DFT results

Compound	Symmetry	Case	experiment	Method	Result
Sn4Ge3	C2/m	(010)-plane biaxial strain: +1.2%	-	PBE	lattice parameter along the a axis 13.61 Å; b lattice parameter 4.289 Å; c-axis lattice parameter 6.817 Å; ρ 6.426 g/cm3; average nearest-neighbour interatomic distance 2.931 Å; d_min(Sn–first shell) 2.953 Å
LiMnVO4	Cmcm	-	a = 5.764, b = 8.742, c = 6.363 Å (297 K, diffraction, on the paper's own axes)	PBE+U	lattice parameter along the a axis 5.869 Å; b lattice parameter 8.834 Å; c-axis lattice parameter 6.386 Å